First-principles data

Crystal	Symmetry	Case	Theory	Remark	Result	experiment
SrAl4(100) surface	I4/mmm	6.7 Å thick layer	RPBE	-	work function Φ 3.8 eV	SrAl4 (body-centred tetragonal, I4/mmm): work function 3.05 eV (film, (001) face, UPS secondary electron cutoff)
CdZnSeTe(11-20) surface	R3m	4.3 Å thick layer	PBE+D3	-	EA 3.4 eV	-
SnSi2Ge3	P3m1	-	PET-OMAD-S (machine-learned potential)	without LO-TO splitting	top zone-centre optical mode 380 cm-1	-
ScGaN2(11-20) surface	P3m1	8.4 Å thick layer	DFT (LDA)	-	EA 2.9 eV	-